DFT results

Al2GaLa2Sb (P-6m2); r2SCAN; near-Fermi-level density of states (DOS, window half-width ≈ 0.2 eV) 0.227 states/eV per atom
V3Se4 (P-1), -1.5% uniaxial strain along [001]; r2SCAN (remark: doubtful: it relaxed to a cell whose proportions differ from the given one's by over 8%); maximum atom-resolved spin moment 2.369 Bohr magnetons; E_strained − E_unstrained 1.804 meV per atom; uniaxial stress (+ tensile, − compressive) -1.831 GPa
SrAsH (R3m), +0.75% biaxial strain in the (0001) plane; r2SCAN+rVV10; onset of the high-absorption region (α ≥ 10/μm) 2.167 eV; 589 nm reflectivity 29.36 %; optical constant n at 589 nm 3.326; Im(ñ) at 589 nm 0.348; optical constant n at 193 nm 1.881; Im(ñ) at 193 nm 1.914
Hf2TiS2Se4 (P3m1), at 0.5 GPa; HSE06; computed E_g 0.64 eV
AlIrO4 (I4_1md), at 10 GPa; r2SCAN+rVV10; 589 nm reflectivity 25.18 %; optical constant n at 589 nm 2.267; Im(ñ) at 589 nm 1.203; optical constant n at 193 nm 2.257; Im(ñ) at 193 nm 0.877
WTe2 (P-6m2), (0001) biaxial strain, ε = -1%; r2SCAN+rVV10; strain perpendicular to the (0001) plane 0.698 %
Ag4Pt (R-3m); MACE-MPA-0 (machine-learned potential) (remark: without LO-TO splitting); highest phonon wavenumber at q = 0 (without LO–TO splitting) 149 1/cm
Al2NiB2 (P4/mbm); optB86b-vdW; mean atomic volume 9.8 Å^3/atom
Mo4W5Ta (P4/mmm), (001) biaxial strain, ε = +3%; r2SCAN (remark: doubtful: two programs disagree under PBEsol); Im(ñ) at 589 nm 3.573; Im(ñ) at 193 nm 3.207
Al6WTa (C2/m); rev-vdW-DF2 (remark: doubtful: it includes the strain energy of another functional's geometry); formation energy from the elements -0.21 eV/atom
Au4CoRu4 (I4/mmm), (100) biaxial strain, ε = -3.6%; HISS; computed E_g 0.00 eV
Co6TiGe6 (P6/mmm), -1.5% uniaxial strain parallel to [0001]; vdW-DF; mean atomic volume 13.8 Å^3/atom
GaHg2CuSe4 (Ama2); PET-OMat-S (machine-learned potential); mean atomic volume 26.3 Å^3/atom
MnHfC (P-62m); OFR2; near-Fermi-level density of states (DOS, window half-width ≈ 0.2 eV) 0.447 states/eV per atom
Ca2Pd3AgGa4 (P-4m2), +1% biaxial strain in the (001) plane, other dimensions held; mBEEF; near-Fermi-level density of states (DOS, window half-width ≈ 0.2 eV) 0.508 states/eV per atom
Sn6Cu4AuCo (P-3m1); LDA; near-Fermi-level density of states (DOS, window half-width ≈ 0.4 eV) 0.448 states/eV per atom
MgIrLi2 (F-43m); LDA; bulk modulus B_0 81 GPa
ilmenite-type SnCaO3, (0001) biaxial strain, ε = -3%; r2SCAN; m_e* 0.40 m0
Au2ZnSiSe4 (Pmn21), -2% uniaxial strain along [001]; r2SCAN; cell parameter a 7.835 Å; length of lattice vector b 7.524 Å; lattice parameter c 6.600 Å; mass density 6.857 g/cm³; mean nearest-neighbour distance 2.359 Å; shortest bond length from Zn to its first coordination sphere 2.434 Å
AlScLu2O6 (C2/m); PBEsol; directionally averaged hole effective mass (harmonic mean) 1.200 m0
Ag2RbCsBr6 (I-4m2); PBEsol (remark: doubtful: the k-mesh, or the interpolation on it, may be too coarse); cell parameter a 7.540 Å; lattice parameter c 10.62 Å; mass density 5.026 g/cm³; mean nearest-neighbour distance 2.860 Å
PdV2Si2 (P4/mbm); vdW-DF-cx; near-Fermi-level density of states (DOS, window half-width ≈ 0.2 eV) 0.851 states/eV per atom
GaInSSe (R3m), (0001) biaxial strain, ε = +1.6%; r2SCAN+D3(BJ); mean atomic volume 25.9 Å^3/atom
Co3As (Pm-3n); MS-PBEl; magnetic moment per atom 1.17 μB per atom
NiAuBa2Sb2 (P-6m2); r2SCAN; bulk modulus B_0 53 GPa
Ta2Se3 (P2_1/m), (100) biaxial strain, ε = +1.5%; MS-PBEl; near-Fermi-level density of states (DOS, window half-width ≈ 0.2 eV) 0.436 states/eV per atom
Cu3Pd5 (C2/m); MACE-MPA-0 (machine-learned potential) (remark: doubtful); formation energy from the elements -0.02 eV/atom
Al5GaAs6 (Pmm2), at 0.5 GPa; PBEsol; d_max from Al to its first coordination shell 2.456 Å; ΔV/V -0.678 %
CoPdNi5 (Imm2); EAM (force field); wavenumber of the lowest-lying optical phonon at the Brillouin zone centre (negative if imaginary) 72.35 1/cm
FrKNaAuTe2 (P3m1); BEEF-vdW; mean atomic volume 38.9 Å^3/atom
UCu2Si2 (I4/mmm); HSEsol; mean atomic volume 15.7 Å^3/atom [measured: volume = 15.75 Å³/atom (diffraction)]
ordered Hf0.5Ti0.5Au (C2/m), +1.2% uniaxial strain parallel to [100]; PBEsol; magnetic moment per atom 0.30 μB per atom